Calculated properties

r2SCAN+rVV10 run on Ge3TeSe2 (P-3m1) finished: bulk modulus K = 31 GPa
r²SCAN run on Ca2SnS4 (Cmmm, orthorhombic) finished: calculated Eg = 1.5 eV; vs expt.: Ca2SnS4 (orthorhombic): band gap = 2.32 eV
r²SCAN run on TaWB (Fmmm, orthorhombic), (311) surface plane finished: WF = 4.6 eV
r²SCAN run on La2AlTe (Cmcm, orthorhombic) finished: modulus of elasticity in shear = 29 GPa, E = 74 GPa
r2SCAN+rVV10 run on Sn2(BF4)F3 (Pnma) finished: modulus of elasticity in shear = 6 GPa, E = 16 GPa
G₀W₀@r2SCAN run on Be2TeSe (I-42d, tetragonal) finished: calculated G0W0 band gap = 3.59 eV
r²SCAN run on ZrCoBC (P4/nmm, tetragonal), (001) surface plane finished: E_surf = 1.9 J/m2
r2SCAN+rVV10 run on GeAs4Se4 (P-3m1, trigonal) finished: net magnetic moment μ = 0.0 μB/atom
r2SCAN+rVV10 run on PuNi2Ga (Pmma, orthorhombic), (001) surface plane finished: WF = 3.5 eV
r²SCAN run on In3AlAs4 (P-43m, cubic), (100) surface plane finished: r2SCAN E_ads(CH4, molecular) = -0.07 eV
r²SCAN run on Hf4ZrC4 (Cm) finished: net magnetic moment μ = 0.0 μB/atom
r²SCAN run on Y4AsS3 (I4/mmm, tetragonal) finished: calculated density = 4.96 g/cc, E_compound − E_competing phases = -1 meV per atom, cohesive energy Ec = 5.70 eV per atom, N(EF) = 0.41 per eV per atom
r²SCAN run on LiCuFeO4 (Imma, orthorhombic) finished: maximum local moment m_max = 2.97 μ_B, spontaneous magnetization = 0.00 T, E(lowest non-FM order) − E(FM) = -202 meV per magnetic atom
r2SCAN+rVV10 run on PtSiSb (Pbca, orthorhombic) finished: V/N = 19 Å3/atom; vs expt.: volume = 18.99 Å³/atom (diffraction)
r²SCAN run on ZnSn(BO3)2 (R-3, rhombohedral), (0001) surface plane (remark: may be polar) finished: E_surf = 2.2 J/m2
r²SCAN run on CaCu2Ge2 (I4/mmm, tetragonal) finished: bulk modulus K = 88 GPa
r2SCAN (on a learned potential's structures, which DFT didn't relax again where its forces were small, with any size correction from that potential's own relaxations) run on Gd3Ga5O12 (Ia-3d) finished: diffusion barrier of interstitial copper along the most favourable path = 0.273 eV
r²SCAN run on CoNi7Si8 (P-1, triclinic), interstitial F (F_i) (remark: with the framework broken) finished: interstitial fluorine binding energy = -0.32 eV
r²SCAN run on HgPb4 (R-3m, rhombohedral), (01-18) surface plane finished: E_surf = 0.3 J/m2
r2SCAN+rVV10 run on Ni5Ir (C2/m, monoclinic) finished: V/N = 11 Å3/atom
r²SCAN run on Zr3W(P2O7)4 (P1) finished: calculated density = 3.26 g/cc, E_compound − E_competing phases = 30 meV per atom, cohesive energy Ec = 5.96 eV per atom
RPBE run on Pt3Sn2Sb4 (Pm, monoclinic), (11-2) surface plane finished: oxygen adsorption energy calculated with the RPBE functional = 0.80 eV, OH adsorption energy (RPBE) = -0.02 eV, O adsorption energy minus OH adsorption energy (RPBE) = 0.82 eV
r2SCAN+rVV10 run on Nb3Mo7 (C2/m), (401) surface finished: E_surf = 3.5 J/m2
r²SCAN run on ThPt2Zn4 (P4_2/mnm, tetragonal), (221) surface plane finished: E_surf = 1.3 J/m2